Calculated properties

At the r2SCAN with independent particles and HSE06's gap, where absorption reaches 1 per μm level, Li2WO6Te (space group P21/c) (on the r2SCAN structure) shows a calculated optical gap E_opt of 4.98 eV.
In the lab, GdFe3(BO3)4 (R32) shows a = 9.52, c = 7.544 Å (trigonal huntite type, single crystal, 293 K, hexagonal setting, single-crystal X-ray diffraction). According to GGA-PBEsol, gadolinium iron borate (GdFe3(BO3)4) (space group R32) has an a-axis length of 9.556 Å and a lattice parameter c of 7.546 Å.
In the lab, ZnNd2BaO5 (I4/mcm) shows a static permittivity of 22.6 (ceramic, microwave frequency). According to HSEsol, ZnNd2BaO5 (space group I4/mcm) has an ε(0) of 23.2.
At the RPBE level, Sn2Ta2O7 (space group Fd-3m) shows a calculated minimum direct band gap of 1.70 eV.
At the vdW-DF2 level, 2H-molybdenum diselenide (space group P63/mmc) shows a volume of 23.5 A^3/atom.
In experiments on YS (Fm-3m), the Debye temperature is 370 K (from elastic constants, calculated from measured sound velocities, sound velocity). At the PBE0 level, rock-salt yttrium monosulfide (space group Fm-3m) shows a θ_Debye of 357 K.
When BeSe (F-43m) is measured, a = 5.139 Å (sphalerite, 298 K). At the BEEF-vdW level, zinc-blende beryllium selenide shows an a-axis length of 5.197 Å.
According to r2SCAN+rVV10, Mn2Ta (space group P63/mmc) has an energy required to separate the solid into free neutral atoms of 5.20 eV/atom.
According to r2SCAN+rVV10, AlNiY (space group P-62m) has an E_form of -0.58 eV/atom.
At the rVV10 level, HfB2O5 (space group P21/c) shows a volume of 8.8 A^3/atom.
In experiments on Na2Te (Fm-3m), the formation enthalpy is -343.2 kJ/mol. At the vdW-DF2 level, sodium telluride (Na2Te) (space group Fm-3m) shows an E_form of -1.06 eV/atom.
At the BEEF-vdW level, Ti3GeC2 (space group P63/mmc) (remark: the same as without the splitting, since it is a metal in BEEF-vdW) shows a maximum phonon frequency at Γ with the non-analytical term correction of 655 cm^-1.
At the B3LYP level, post-perovskite PtCaO3 shows a polycrystalline shear modulus G of 76.1 GPa, a Young's modulus of a randomly oriented polycrystal of 197 GPa, a ν (polycrystalline) of 0.291, an elastic tensor component C11 of 363 GPa, an elastic tensor component C12 of 87.1 GPa and an elastic tensor component C13 of 55.2 GPa.
When HgIn2Se4 (I-4) is measured, a = 5.764, c = 11.8 Å (defect chalcopyrite, 298 K). According to r2SCANh, defect chalcopyrite mercury indium selenide has an a-axis length of 5.933 Å and a lattice parameter c of 11.641 Å.
As measured, PdPb2 (I4/mcm) has a Debye temperature of 152 K (calorimetric, low-temperature specific heat). At the RPBE level, PdPb2 (space group I4/mcm) shows a sound velocity, longitudinal of 2.58 km/s, a transverse sound velocity vt of 1.11 km/s and a θ_Debye of 126 K.
Experimentally, CuSe (P63/mmc) has a volume of 19.31 Å³/atom (diffraction). At the BEEF-vdW level, hexagonal copper monoselenide shows a volume of 21.3 A^3/atom.
At the PBE0 level, strontium digermanide (SrGe2) (space group P-3m1) shows an E_form of -0.52 eV/atom.
Experimentally, TbVO4 (I41/amd) has a volume of 13.44 Å³/atom (diffraction). According to B3LYP, zircon terbium vanadate has a volume of 13.8 A^3/atom.
Measurements on CeRhAs (Pnma) find a = 7.535, b = 4.308, c = 7.365 Å (on the paper's own axes). According to PBE+D3, CeRhAs (space group Pnma) has an a-axis length of 7.081 Å, a lattice parameter b of 4.348 Å and a lattice parameter c of 7.409 Å.
Experiment gives V5Si3 (I4/mcm) a formation enthalpy of -110.5 kcal/mol (298 K). At the r2SCAN+D4 level, pentavanadium trisilicide (V5Si3) (space group I4/mcm) shows an E_form of -0.65 eV/atom.
Experimentally, PdGd (Cmcm) has a formation enthalpy of -165.2 kJ/mol (powder, direct synthesis calorimetry). According to vdW-DF-cx, PdGd (space group Cmcm) has an E_form of -0.86 eV/atom.
According to HSE, CdSb-type zinc monoarsenide has an E_form of -0.21 eV/atom.
According to vdW-DF2, beta-UO3 (space group P21) has an a-axis length of 4.183 Å, a lattice parameter b of 14.553 Å, a lattice parameter c of 10.949 Å and a crystallographic angle β of 91.89 °.
Measurements on LiTaO3 (R3c) find a smallest direct gap of 4.9 eV (298 K). According to r2SCAN+D3, LiNbO3-type lithium tantalate has a calculated minimum direct band gap of 4.42 eV.
According to PBE+D3, BiCu3S3 (space group P212121) (remark: it relaxed far from the starting structure; the highest of several in any direction) has a wavenumber of the LO mode at the zone centre of 355 cm^-1.
According to r2SCAN0, inverse spinel NFO (space group Imma) (on the r2SCAN+U structure) has a calculated electronic band gap of 4.06 eV.
As measured, Cr2Ca3Si3O12 (Ia-3d) has a formation enthalpy of -6034.6 kJ/mol (uvarovite, 298 K). At the vdW-DF-cx level, uvarovite (Cr2Ca3Si3O12) shows an E_form of -2.89 eV/atom.
Experimentally, ZnGeAs2 (I-42d) has a transverse speed of sound of 2.73 km/s and a Debye temperature of 263 K (from elastic constants). According to revTPSS, chalcopyrite zinc germanium arsenide has a sound velocity, longitudinal of 4.69 km/s, a transverse sound velocity vt of 2.71 km/s and a θ_Debye of 314 K.
At the HSE level, cotunnite-type strontium hydride shows a calculated electronic band gap of 4.15 eV.
At the HSE06, corrected for spin-orbit coupling level, YCsTe3O8 (space group R-3) shows a calculated electronic band gap of 4.66 eV.
Experimentally, GaP (F-43m) has a smallest direct gap of 2.8 eV. At the vdW-DF-cx level, zinc-blende GaP (space group F-43m) shows a calculated minimum direct band gap of 1.75 eV.
Experiment gives Al3Na5F14 (P4/mnc) a formation enthalpy of -7580 kJ/mol, or -3.57 eV/atom (298 K, thermochemical tables). According to r2SCANh, chiolite (Al3Na5F14) has an E_form of -3.56 eV/atom.